First-principles data

Calculations on YIn$_4$P$_5$ (I$\bar{4}$m2) with r²SCAN (remark: doubtful: two programs disagree under PBEsol) yield an E$_{form}$ of -0.53 eV per atom.

Calculations on Nb$_2$Cu (P2$_1$/m) with optB86b-vdW yield a D(E) averaged from about 0.2 eV below to about 0.2 eV above E$_F$ of 0.816 states/eV per atom.

With PET-OMat-S (machine-learned potential), we obtain for AuGaSe$_2$ (P4$_2$/m) a Voigt–Reuss–Hill shear modulus of 3.82 GPa, an E$_{VRH}$ of 9.60 GPa, an elastic modulus C$_{11}$ of 12.58 GPa, an elastic modulus C$_{12}$ of -2.67 GPa, an elastic modulus C$_{13}$ of 3.55 GPa and an elastic modulus C$_{33}$ of 39.71 GPa.

With PET-OMAD-S (machine-learned potential), we obtain for silicon carbide (SiC) (I2$_1$2$_1$2$_1$) a Voigt–Reuss–Hill shear modulus of 124.6 GPa, an E$_{VRH}$ of 302.5 GPa, a ν (Hill average) of 0.214, an empirically estimated Vickers hardness of 18.82 GPa, a polycrystalline longitudinal sound velocity of 10.59 km/s and an isotropic aggregate V$_S$ of 6.392 km/s. Experiment gives SiC (P63mc) a longitudinal speed of sound of 12.13 km/s (ceramic, pressureless sintered Enhanced Hexoloy, residual porosity, density 3.156 g/cm3, ultrasonic). Experiment gives SiC (phase not stated) a shear modulus of 190 GPa (ceramic, approximate value), a Young's modulus of 400 GPa (fiber), a Vickers hardness of 2400 kgf/mm² (ceramic, 97% dense) and a transverse speed of sound of 7.27 km/s. Experiment gives SiC (α, P63mc) a Poisson's ratio of 0.19 (ceramic).

Calculations on PbLa2SnO6 (R3) with HISS+SOC yield a theoretical minimum vertical band gap of 4.218 eV.

Calculations on Cd$_2$Zn$_3$S$_2$Te$_3$ (R3m) with N12 yield an average volume per atom of 26.8 A^3/atom.

Calculations on Ag$_2$VPO$_6$ (C2/m) (under an applied pressure of 4 GPa) with r²SCAN (remark: without LO-TO splitting) yield a maximum zone-center phonon frequency (no LO-TO splitting) of 1085 cm⁻¹.

With GGA-PBEsol, we obtain for Ru$_2$CuAl$_3$ (P4/mmm) a lowest zone-centre optic mode frequency (negative when imaginary) of 118.3 cm⁻¹.

Calculations on c-boron nitride (under uniaxial strain of +3.6% in the [111] direction, other dimensions fixed) with LMBJ yield a theoretical band gap of 5.75 eV. Experimentally, unstrained BN (cubic, F-43m) has a band gap of 6.4 eV.

Calculations on CdI2-type germanium diiodide with rev-vdW-DF2 yield a theoretical minimum vertical band gap of 1.902 eV. Measurements on GeI2 (P-3m1) find a band gap of 2.59 eV (optical measurement).

With r2SCAN+D3(BJ)-ATM, we obtain for BaO2 (Immm) a theoretical band gap of 2.54 eV.

Calculations on Sc$_2$SbSe (R$\bar{3}$m) with GGA-PBEsol yield an intrinsic resistivity at 300 K of 32.4 uOhm cm.